{"formula": "OPb4Se3", "sg": "Pmmn, orthorhombic", "xc": "DFT-r2SCAN", "mean atomic volume [Å³/atom]": 28.1}
{"formula": "C4I11Y10", "sg": "C2/m, monoclinic", "xc": "r²SCAN+rVV10", "mean atomic volume [Å³/atom]": 28.4}
{"formula": "Ba2CNO5Re", "sg": "Pm, monoclinic", "xc": "r²SCAN+rVV10", "mean atomic volume [Å³/atom]": 17.3}
{"formula": "Ga3MgPd4", "sg": "Im-3m, cubic", "xc": "DFT-r2SCAN", "mean atomic volume [Å³/atom]": 14.7}
{"formula": "CuPS4Zn", "sg": "I-4, tetragonal", "xc": "DFT-HSE06", "mean atomic volume [Å³/atom]": 20.4}
{"formula": "TaWTe2", "sg": "P-6", "xc": "rev-vdW-DF2", "mean atomic volume [Å³/atom]": 27.7}
{"formula": "AlBa2Ge2Zn", "sg": "P3m1, trigonal", "xc": "DFT-PBEsol", "mean atomic volume [Å³/atom]": 27.1}
{"formula": "BiCl3 (bismuth trichloride)", "sg": "P63, hexagonal", "xc": "r²SCAN+D4", "mean atomic volume [Å³/atom]": 26.7, "measured": "BiCl3 (Pna21): volume 27.58 Å³/atom (diffraction)"}
{"formula": "Ba4Pt3Si", "sg": "Amm2, orthorhombic", "xc": "DFT-r2SCAN", "mean atomic volume [Å³/atom]": 31.2}
{"formula": "NaO6Sr3Ta", "sg": "R-3c, rhombohedral", "xc": "DFT-r2SCAN", "mean atomic volume [Å³/atom]": 14.6}
{"formula": "BaNiF6", "sg": "R-3", "xc": "DFT-r2SCAN", "mean atomic volume [Å³/atom]": 13.2}
{"formula": "Bi2InS4", "sg": "R-3m", "xc": "DFT-r2SCAN", "mean atomic volume [Å³/atom]": 26.0}